Calculated properties

| Crystal | Space group | Case | measured | Functional | Volume [Å^3/atom] |
|---|---|---|---|---|---|
| VGe2 | P6222, No. 180 | +3.6% equibiaxial strain in (11-20) | - | GAM | 14.9 |
| ScP | P63/mmc, No. 194 | wurtzite input cell | ScP (Fm-3m): volume = 18.74 Å³/atom (diffraction) | r2SCAN | 23.1 |